Crystal	Symmetry	System	Functional	Remark	Result	lab value
calcium sulfide	I4/mmm, tetragonal	neutral H interstitial defect, biaxially strained by -1.5% in the (001) plane, cell of 32 atoms	HSE06@PBE	doubtful	theoretical largest energy gap near the Fermi level 1.423 eV	undoped CaS (NaCl type, Fm-3m): band gap 4.43 eV (single crystal, 2 K, indirect, X conduction band to Γ valence band)
β-silicon nitride	-	neutral N-on-Si antisite, 28-atom host supercell	LDA	doubtful	net spin magnetic moment per cell 0.185 Bohr magnetons; max. atomic spin moment ms 0.058 Bohr magnetons	-
molybdenum ditelluride	-	neutral Mo-on-Te antisite in a sheet, 36-atom host supercell	PBEsol	-	z_max − z_min of the atomic positions 3.883 Å; average outward movement of the atoms coordinating the defect site 0.287 Å; max. displacement of host atoms 0.320 Å	-
hexagonal gallium telluride	-	-	PBE+D3(BJ)	-	electronic density of states near the Fermi level (within about 0.2 eV) 0.017 states/eV per atom	-
matlockite-type BaFI (100)	-	9.2 Å thick layer	HSE06@PBE	-	theoretical minimum direct band gap 4.587 eV	-
tetragonal potassium bifluoride	-	neutral K monovacancy, 32-site supercell, all Δμ = 0 relative to the elemental phases	PBEsol	-	E_form 6.83 eV	-
MgGe2Br6	P-3m1, trigonal	-	rVV10	-	unit-cell parameter a 3.988 Å; unit cell dimension c 18.96 Å	-
CoAl3	Pm-3m, cubic	-	PBEsol	-	theoretical Eg 0.00 eV	-
rock-salt HfC	Fm-3m	(110) surface, 9.7 Å film	PBEsol	-	electronic density of states near the Fermi level (within about 0.2 eV) 0.313 states/eV per atom	-
AuCuSn8	C222	(100) surface, 9.7 Å film	PET-OMat-S (machine-learned potential)	-	surface energy σ 0.47 J m-2	-
In2AlP2Sb	Imm2	-	PBEsol	-	unit-cell parameter a 4.186 Å; lattice constant b 4.228 Å; unit cell dimension c 17.92 Å	-
AlGaInAs3	-	thin (010)-oriented layer, film thickness ca. 10 Å, Miller indices {100} referred to the underlying tetragonal lattice	r2SCAN	-	theoretical Eg 1.15 eV	-
B1 yttrium nitride (110)	-	5.2 Å thick layer	PBEsol	doubtful: it includes the strain energy of another functional's geometry	surface energy σ 2.68 J m-2	-
Ti2CO	R-3m, rhombohedral	Hf incorporated on the Ti sublattice, with 25% hafnium	PBEsol	-	unit-cell parameter a 3.069 Å; unit cell dimension c 15.23 Å; mean dopant–neighbour distance over the 6 closest atoms 2.233 Å; per-atom volume change ΔV/V0 5.744 %	-
ordered PbS0.5Se0.5 (110)	P4mm, tetragonal	9.2 Å thick layer	r2SCAN	-	E_vac − E_VBM 4.69 eV	-
TaWMoN3	P3m1	V substituting for W, 1 in 4	PBEsol	-	electronic density of states near the Fermi level (within about 0.4 eV) 0.452 states/eV per atom	-
ordered Al0.5Ga1.5O3	Cm, monoclinic	-	PW91	-	theoretical largest energy gap near the Fermi level 2.641 eV; theoretical energy gap between occupied and unoccupied states 2.641 eV	Al0.5Ga1.5O3 (alloy, monoclinic beta, C2/m): band gap 5.15 eV (film, XPS energy loss onset)
Ga3PAs2 (11-20)	P3m1, trigonal	7.9 Å thick layer	PBEsol	-	CBM depth below vacuum 4.11 eV	-
InCuSeS (010)	Cc, monoclinic	11.9 Å thick layer	HSEsol	-	E_vac − E_VBM 5.77 eV	-
ordered Ga0.5In0.5N	P3m1, trigonal	Zn incorporated on the In sublattice, 1 out of 9	MACE-MPA-0 (machine-learned potential)	-	substitution energy -0.05 eV	-
Zn2CaAsSb (11-20)	P3m1, trigonal	8.5 Å thick layer	PBEsol	-	CBM depth below vacuum 3.37 eV	-
cesium tellurium chloride (111)	Fm-3m, cubic	17.4 Å thick layer	rSCAN	-	E_vac − E_VBM 6.17 eV	-
SnO2	P3221	(0001) surface, 8.5 Å film	HSE06@PBE	-	CBM depth below vacuum 5.62 eV	SnO2 (P42/mnm): electron affinity 4.8 eV
AlInO3	P6_3/mmc, hexagonal	neutral O monovacancy (3-fold site), 30-site supercell, all Δμ = 0 relative to the elemental phases	PBEsol+D3(BJ)	doubtful: it includes the strain energy of another functional's geometry	E_form 6.52 eV	-
fcc silver (110)	-	10.0 Å thick layer	rev-vdW-DF2	-	DOS(EF) 0.247 states/eV per atom	-
ZnMnF2Cl2 (100)	Cmmm, orthorhombic	6.8 Å thick layer	PBEsol	-	CBM depth below vacuum 5.05 eV	-
body-centered cubic tungsten (111)	-	7.3 Å thick layer	WC	-	electron work function 4.36 eV	work function 4.49 eV (bcc, (111) face, mean of 11 values, field emission)
V2CdMnO7	C2, monoclinic	-	r2SCAN+rVV10	-	V/N 13.0 Å^3/atom	-
AlGaAs2	Cm	Si substituting for Ga (site 1 of 2), 12.5% Si	r2SCAN	-	unit-cell parameter a 14.83 Å; lattice constant b 4.023 Å; unit cell dimension c 6.919 Å; mean dopant–neighbour distance over the 4 closest atoms 2.411 Å; per-atom volume change ΔV/V0 -0.071 %	-
Sc3CoC4	Immm	(010) surface, 6.4 Å film	PBE	doubtful: it includes the strain energy of another functional's geometry	surface energy σ 2.25 J m-2	-
MoW3Se4Te4	Cm, monoclinic	neutral Se self-interstitial, 24-atom host supercell	HSEsol	doubtful	net spin magnetic moment per cell 0.000 Bohr magnetons	-
NbPb2ScO6	Amm2, orthorhombic	-	HSE06	-	theoretical largest energy gap near the Fermi level 3.752 eV; theoretical energy gap between occupied and unoccupied states 3.752 eV	NbPb2ScO6 (alloy, Pm-3m): band gap 3.2 eV (optical absorption edge)